First-principles data

| Crystal | Space group | Case | Theory | Remark | Theoretical Eg [eV] | measured |
|---|---|---|---|---|---|---|
| hexagonal Hg2STe | P63mc, hexagonal | - | WC | - | 0.00 | - |
| wurtzite gallium bismuthide | P63mc, hexagonal | at 2 GPa | vdW-DF-cx | - | 0.00 | - |
| Y2O3 | R-3c | - | HSE06 | - | 6.08 | Y2O3 (bixbyite, Ia-3): band gap = 5.5 eV |
| rhombohedral Rb4STe | R-3m, rhombohedral | - | MS2 | - | 2.21 | - |
| B3 zinc oxide | - | +5.4% shear strain between [001] and [110] | r²SCANh | - | 1.97 | unstrained ZnO (zinc blende, F-43m): band gap = 3.27 eV |
| rhombohedral Cu3AgPt | R3m, rhombohedral | - | PBEsol | - | 0.00 | - |
| trigonal AlScN2 | P3m1, trigonal | - | r²SCANh | - | 3.94 | - |
| trigonal AlGaBN3 | P3m1, trigonal | at 6 GPa | PBE | - | 3.36 | - |
| trigonal Sn6CuAu5 | P-3m1, trigonal | - | LDA | - | 0.00 | - |
| monoclinic cadmium pyrovanadate (Cd2V2O7) | C2/m, monoclinic | -3.6% biaxial strain in the (001) plane | HSE06 | - | 3.86 | - |
| rutile cobalt(II) fluoride | - | on the lattice of MnF2 | HSE06 | - | 5.08 | - |
| monoclinic Zn6Cd2S6TeSe | Pm, monoclinic | +3% biaxial strain in the (100) plane, other dimensions held | LDA | - | 0.33 | - |
| tetragonal TaSbO5 | I4mm, tetragonal | - | PBE0@PBE | - | 4.54 | - |
| cubic cesium iodide (CsI) | Pm-3m, cubic | on the lattice of CsBr | PBE+D3(BJ) | - | 3.99 | unstrained CsI (Pm-3m): band gap = 6.2 eV |
| hexagonal Mo3WSe8 | P-6m2, hexagonal | - | r²SCAN+D3(BJ) | - | 0.86 | - |
| rhombohedral Sn4S7Se | R3m, rhombohedral | -2.4% biaxial strain in the (10-10) plane, other dimensions held | HSE06@PBE | - | 1.41 | - |
| monoclinic zirconia | P21/c, monoclinic | +3% biaxial strain in the (001) plane, other dimensions held | HSE06@PBE | - | 5.52 | unstrained ZrO2 (P21/c): band gap = 5.5 eV |
| monoclinic GaAlSc4N6 | C2/m, monoclinic | +2.4% biaxial strain in the (001) plane, other dimensions held | PBEsol | - | 0.60 | - |
| rhombohedral AlFeBi2O6 | R3, rhombohedral | +2.4% biaxial strain in the (11-20) plane | HSE06 | - | 2.99 | - |
| rhombohedral Mg2GeSiO6 | R3, rhombohedral | R3 order with 75% unlike pairs | HSE06@PBE | - | 5.16 | - |
| hexagonal diplatinum silicide (Pt2Si) | P63/mmc, hexagonal | on the lattice of Ni2Si | PBE | - | 0.00 | - |
| orthorhombic ZnGeO2 | Cmc21, orthorhombic | at 4.5 GPa | HSE06@PBE | doubtful: the step to a band edge, which was taken from another method's bands, may not hold here | 2.59 | - |
| tetragonal ZrGeTe | P4/nmm, tetragonal | +1.2% uniaxial strain along [001] | LDA | - | 0.00 | unstrained ZrGeTe (tetragonal ZrSiS-type (PbFCl-type), P4/nmm): band gap = 0 eV (metallic, no gap) |
| orthorhombic zinc tin phosphide (ZnSnP2) | Fdd2, orthorhombic | I-4 order | LDA | - | 0.83 | ZnSnP2 (I-42d): band gap = 1.45 eV (298 K) |